First-principles data

| Crystal | Space group | Case | Functional | Remark | Formation energy from the elements [eV per atom] | experimental value |
|---|---|---|---|---|---|---|
| CuNi | Pmma | - | RPA@r2SCAN | doubtful: it includes the strain energy of another functional's geometry | 0.05 | - |
| SnSi2 | P6/mmm | - | GGA-PBEsol | - | 0.35 | - |
| Na2TaBiS6 | R-3 | - | LDA | doubtful: it includes the strain energy of another functional's geometry | -0.80 | - |
| Mn2FeIn3 | P4/mmm | - | GGA-PBEsol | - | 0.25 | - |
| LiAlSe2 | I-42d | - | TM | doubtful: it includes the strain energy of another functional's geometry | -1.08 | - |
| MgCd5Se6 | R3 | - | LDA | doubtful: it includes the strain energy of another functional's geometry | -0.63 | - |
| Sc2InTe | R-3m | - | MS2 | doubtful: it includes the strain energy of another functional's geometry | -0.75 | - |
| Ca2FeCuO4 | Cmmm | - | r²SCAN | - | -2.18 | - |
| Ca2Pd2GaSn3 | Cm | - | GGA-PBEsol | - | -0.72 | - |
| W2S3I2Br2 | P1 | - | r2SCAN+rVV10 | - | -0.39 | - |
| InGaNSb | P3m1 | - | GGA-PBEsol | - | 0.10 | - |
| SnMoO4 | I41md | - | GGA-PBEsol | - | -1.79 | - |
| ReWZr2S8 | P3m1 | - | HSE06+D3(BJ) | - | -1.10 | - |
| ScAu6Zn | C2/m | C2/m ordered phase | MACE-MPA-0 (machine-learned potential) | - | -0.32 | - |
| Y2TiN3 | Cmmm | - | GGA-PBEsol | - | -1.68 | - |
| ordered ReCoPdGa0.5Al0.5 | P-4m2 | - | r2SCAN+rVV10 | - | 0.05 | - |
| TaMoCo3Al3 | Pmm2 | - | HSE06 | - | -0.26 | - |
| VPtAl | P63/mmc | - | r²SCAN | - | -0.73 | - |
| Sn2Mg3S4Se | R3m | - | SevenNet-0 (machine-learned potential) | - | -0.92 | - |
| Cu3Ag6In2 | C2/m | - | MS1 | doubtful: it includes the strain energy of another functional's geometry | 0.02 | - |
| BaO6Br2 | C2/c | - | TPSS | doubtful: it includes the strain energy of another functional's geometry | -0.67 | formation enthalpy = -752.7 kJ/mol (compiled standard thermochemical table) |
| AgBiSiSe4 | C2 | C2 ordered phase | vdW-DF2 | doubtful: it includes the strain energy of another functional's geometry | -0.16 | - |
| ZrW2VC4 | C2/m | - | vdW-DF2 | doubtful: the cells may differ in a second way, such as a distortion that only some of them made, so their differences needn't come from the stated change | -0.26 | - |
| V5Zn2Al | I4/mmm | - | optB88-vdW | doubtful: it includes the strain energy of another functional's geometry | -0.09 | - |